First-principles data

* rhombohedral MgHgZn3Te5 (space group R3m, rhombohedral): PBE E_form -0.46 eV per atom
* InGa2BP4 (space group P3m1): HSE06@PBE calculated lowest direct band-gap energy E_dir 0.827 eV
* hexagonal LiMg7 (space group P-6m2, hexagonal), +1% biaxial strain in the (0001) plane, other dimensions held: CHGNet 0.3.0 (machine-learned potential) min. optical phonon freq. at Γ (imag. as negative) 75.01 cm^-1
* 6H-cadmium(II) iodide (space group P-3m1, trigonal): SevenNet-l3i5+D3(BJ) (machine-learned potential) E_form -0.86 eV per atom; vs measured: CdI2 (phase not stated): formation enthalpy -48 kcal/mol (298 K)
* GaS (space group F-43m): PBE+D3(BJ) V/N 24.7 Å³/atom; vs measured: GaS (P63/mmc): volume 21.57 Å³/atom (diffraction)
* orthorhombic magnesium germanium phosphide (space group Pna21, orthorhombic): MS2 calculated lowest direct band-gap energy E_dir 2.058 eV; vs measured: MgGeP2 (sphalerite, F-43m): band gap 2.0 eV
* CaLaAlO4 (space group I4mm): SevenNet-0 (machine-learned potential) bulk elastic modulus 146 GPa
* NaGaSSe, ultrathin sheet, on the lattice of InGaSSe: r²SCAN+D4 calculated band-gap energy 0.00 eV
* ScInGa2O6 (space group R3): PBE length of lattice vector a 5.280 Å, unit-cell parameter c 14.01 Å, density ρ 5.820 g/cm^3, average nearest-neighbor distance 1.990 Å
* tetragonal NiFe (space group P4/nmm, tetragonal), +2% biaxial strain in the (110) plane, other dimensions held: r2SCAN mean density of states in a window of roughly ±0.2 eV centred on E_F 0.894 states/eV per atom, average Fermi velocity 3.293 10⁵ m/s, spin polarisation in the vicinity of the Fermi level -66.92 %, largest local spin magnetic moment μ_spin 2.898 Bohr magnetons; vs measured: unstrained NiFe (alloy, Fm-3m): ordered moment 2.6 μB (for Fe, neutron diffuse scattering)
* Hf3Nb2O10 (space group I4/mmm), -2.4% biaxial strain in the (001) plane: r2SCAN mean in-plane stress σ_∥ (positive = tensile) -16.29 GPa
* tetragonal MgCu2Se2 (space group P-4m2, tetragonal): PET-MAD-S 1.6 (machine-learned potential) c44 32.63 GPa, ν_VRH 0.322, polycrystalline P-wave velocity 4.359 km/s, transverse sound velocity v_t of the polycrystalline aggregate 2.235 km/s, elastic Debye temperature θ_D 276.6 K
* titanium diselenide, ultrathin sheet, on the lattice of TiS2: MS2 electron affinity χ 5.54 eV
* ZrNbCN (space group R3m), +2% uniaxial strain along [11-20]: PBEsol length of lattice vector a 3.191 Å, unit-cell parameter c 15.58 Å, density ρ 7.531 g/cm^3, average nearest-neighbor distance 2.229 Å, minimum first-shell distance around Nb 2.202 Å, distance from niobium to the furthest atom in its first coordination sphere 2.269 Å
* GaAlO3 (space group Cm), +1.5% biaxial strain in the (100) plane: PBEsol electron effective mass 0.31 m0
* monoclinic SnGe2O6 (space group C2, monoclinic): MACE-MPA-0 (machine-learned potential) (remark: without LO-TO splitting) highest-frequency Γ mode without LO–TO splitting 803 cm^-1